Calculated properties

With GGA-PBE, we obtain for orthorhombic Ga₇P₃Sb₄ (space group Imm2) a volume of 26 A^3/atom.
Calculations on orthorhombic NiPdSi₂ (space group Pmn2₁) (+3% uniaxial strain parallel to [001]) with PET-OMat-S (machine-learned potential) yield a volume of 14 A^3/atom.
Calculations on MgZnO2 (space group P3m1) (+0.8% uniaxial strain along [0001]) with GW (G0W0 from PBE) yield a calculated minimum direct band gap of 3.388 eV. Experiment gives MgZnO2 (alloy, P63mc) a band gap of 4.5 eV (film).
Calculations on LaTi2NbO7 (space group Cmcm) with optB88-vdW (remark: doubtful: it includes the strain energy of another functional's geometry) yield a formation energy per atom of -3.2 eV per atom.
With HSE06@PBE, we obtain for a free-standing 2D crystal of Hf₃Se₅Te (uniaxial ε = +1.6% along the shortest lattice translation) a calculated VBM–CBM gap of 1.2 eV.
With GGA-PBE, we obtain for orthorhombic trilithium tantalate (Li₃TaO₄) (space group Pmn2₁) a volume of 12 A^3/atom. Measurements on Li3TaO4 (C2/c) find a volume of 9.39 Å³/atom (diffraction).
Calculations on trigonal PdPtRb₄C₄ (space group P3̄m1) with DFT-LDA (remark: doubtful: it includes the strain energy of another functional's geometry) yield a formation energy per atom of 0.0 eV per atom.
Calculations on NiSi2 (space group Fm-3m) (at 16 GPa) with GFN1-xTB (tight binding) yield a lowest Γ-point phonon frequency excluding acoustic modes (imaginary reported as negative) of 246.4 cm-1.
Calculations on orthorhombic NiPdCoSi₆ (space group Imm2) with PET-OMat-S (machine-learned potential) yield a volume of 14 A^3/atom.
With PET-OMAD-S (machine-learned potential), we obtain for tetragonal silver monoxide (AgO) (space group P4₂/mmc) (biaxially strained by +0.8% in the (001) plane) an elastic strain energy of 0.467 meV/atom and a mean in-plane normal stress in the tension-positive convention of 0.671 GPa.
Calculations on orthorhombic Cr₄OS₃Cl₄ (space group Pmm2) with rev-vdW-DF2 yield an a of 3.343 Å, a unit-cell parameter b of 4.613 Å, a c-axis length of 14.77 Å, a density of 3.368 g/cm3 and an average nearest-neighbor distance of 2.295 Å.
Calculations on trigonal TiSi₃O₈ (space group P3) with GGA-PBEsol yield a density of 2.049 g/cm3, an average nearest-neighbor distance of 1.643 Å, an a of 5.214 Å and a c-axis length of 8.952 Å.
Calculations on perovskite caesium calcium fluoride (+2.25% shear, axes [110] and [001]) with GGA-PBE yield an elastic strain energy of 0.721 meV/atom and a shearing stress of 0.532 GPa.
Calculations on Ge4S2SeTe (space group I-4m2) (at 8 GPa) with DFT-LDA yield a volume of 19 A^3/atom.
With HSE, we obtain for Mg3PAs (space group Cmme) a calculated VBM–CBM gap of 1.1 eV.
With GGA-PBE, we obtain for rhombohedral Al₂CoNi (space group R3m) a formation energy per atom of -0.1 eV per atom.
Calculations on rhombohedral SnGaAs₂ (space group R3̄m) (at a pressure of 7.5 GPa) with GGA-PBE (remark: doubtful) yield a Fermi velocity averaged over the Fermi surface of 9.694 10⁵ m/s.
With GGA-PBE, we obtain for hexagonal PtMnP (space group P6̄2m) a DOS near EF (about ±0.2 eV) of 0.660 states/eV per atom, a degree of spin polarisation around EF of -9.84 % and a highest spin magnetic moment among all atomic sites of 3.249 μB.
With PBE+D2, we obtain for orthorhombic PdFe₂Mn (space group Pmmm) (keeping the MnFe₂Ni lattice) (remark: doubtful) a calculated VBM–CBM gap of 0.0 eV.
Calculations on a free-standing 2D crystal of Bi₂CoTe₄ with vdW-DF yield a calculated VBM–CBM gap of 0.0 eV.
With GGA-PBE, we obtain for AgSn2Sb2 (space group P-3m1) (at 2 GPa) a DOS near EF (about ±0.2 eV) of 0.496 states/eV per atom.
With GGA-PBE, we obtain for hexagonal AuSrAs (space group P6₃/mmc) a lowest Γ-point phonon frequency excluding acoustic modes (imaginary reported as negative) of 48.36 cm-1.
With PET-MAD-S 1.6 (machine-learned potential), we obtain for orthorhombic NiFeB₂ (space group Pmc2₁) (biaxially strained by +1.5% in the (001) plane) an elastic strain energy of 5.032 meV/atom and a mean in-plane normal stress in the tension-positive convention of 6.771 GPa.
Calculations on wurtzite zinc(II) selenide (biaxially strained by -3% in the (0001) plane) with GGA-PBE yield a harmonic mean of the directional hole effective masses of 0.260 m0, an elastic strain energy of 17.83 meV/atom and a mean in-plane normal stress in the tension-positive convention of -4.021 GPa. When unstrained ZnSe (zincblende, F-43m) is measured, the hole mass is 0.6 m_e (300 K).
With GFN1-xTB (tight binding), we obtain for omega-phase titanium (at a pressure of 8 GPa) a volume of 17 A^3/atom. As measured, Ti (P63/mmc) at ambient pressure has a volume of 17.64 Å³/atom (diffraction).
Calculations on orthorhombic Al₂GaB₂As₅ (space group Imm2) (-3% uniaxial strain parallel to [100]) with GGA-PBEsol (remark: without LO-TO splitting) yield an ω_max(Γ) of 618 cm-1.
Calculations on monoclinic ordered HfSe₁.₂₅Te₀.₇₅ (space group Cm) (Cm chemical order, 33% hetero-pairs) with PBE+D3(BJ) yield an a of 26.15 Å, a unit-cell parameter b of 3.757 Å, a c-axis length of 6.526 Å, a density of 7.975 g/cm3, an average nearest-neighbor distance of 2.715 Å and a lattice parameter β (conventional cell) of 104.4 degrees.
Calculations on YGa3O6 (space group R3) (-3% biaxial strain in the (0001) plane, other dimensions held) with HSE06@PBE yield a calculated VBM–CBM gap of 4.8 eV.
Calculations on Mg3N2O8 (space group P21/c) with GGA-PBE yield a lowest Γ-point phonon frequency excluding acoustic modes (imaginary reported as negative) of 111.5 cm-1.
Calculations on orthorhombic TaTiO₄ (space group Pmn2₁) ((100) biaxial strain, ε∥ = +2%, ε⊥ = 0) with GGA-PBE yield a DOS near EF (about ±0.4 eV) of 0.472 states/eV per atom, a degree of spin polarisation around EF of 43.98 %, a highest spin magnetic moment among all atomic sites of 0.524 μB, an elastic strain energy of 10.65 meV/atom and a mean in-plane normal stress in the tension-positive convention of 6.959 GPa.
With r²SCAN, we obtain for tetragonal Zn₃CaO₄ (space group I4̄2m) a harmonic mean of the directional hole effective masses of 1.155 m0.
With GGA-PBEsol, we obtain for hexagonal NbGaC₂ (space group P6₃mc) a volume of 13 A^3/atom.